* ZnNi4O5 (space group No. 71), (001)-plane biaxial strain: +3%: DFT (PBE) (remark: doubtful) net magnetic moment μ 0.8 μ_B/atom
* VZr (space group No. 65): DFT (PBE) (remark: not the ground state) net magnetic moment μ 0.5 μ_B/atom
* NiFeMn2 (space group No. 99), +4.5% axial strain in the [100] direction: revPBE (remark: doubtful) net magnetic moment μ 0.7 μ_B/atom
* MnCsAs (space group No. 129): HSE06 hybrid DFT net magnetic moment μ 0.0 μ_B/atom
* FeCoMnNi (space group Pmmm), on the lattice of FeCoPtNi: PW91 net magnetic moment μ 2.0 μ_B/atom; vs experiment: unstrained FeCoMnNi (fcc, Fm-3m): saturation moment per atom = 0.19 μB (as-cast, not at 0 K)
* Ir4FeCrGe2 (space group No. 166): r2SCAN meta-GGA net magnetic moment μ 1.0 μ_B/atom
* NiCoFe (space group No. 107), under 16 GPa: r2SCAN meta-GGA net magnetic moment μ 1.7 μ_B/atom; vs experiment: Fe0.333Co0.333Ni0.333 (alloy, Fm-3m) at ambient pressure: saturation moment per atom = 1.702 μB (5 K, SQUID magnetometry)
* NiCdO2 (space group No. 166), (0001)-plane biaxial strain: +2.4%: PBE+U net magnetic moment μ 0.0 μ_B/atom